Simulation summary

Crystal, Space group, Theory, Average volume per atom [Å³/atom], expt.
rock-salt RbH, Fm-3m, PET-MAD-S 1.6+D3(BJ) (machine-learned potential), 26.0, volume 27.50 Å³/atom (diffraction)